How well do first-principles methods describe CeAsO4 (I41/a)?

### Lattice constant a
| source | value | notes |
|---|---|---|
| DFT-PBEsol | 5.154 Å | calculated |
| measured | 5.146 Å | powder X-ray diffraction |

### Lattice constant c
| source | value | notes |
|---|---|---|
| DFT-PBEsol | 11.49 Å | calculated |
| measured | 11.754 Å | powder X-ray diffraction |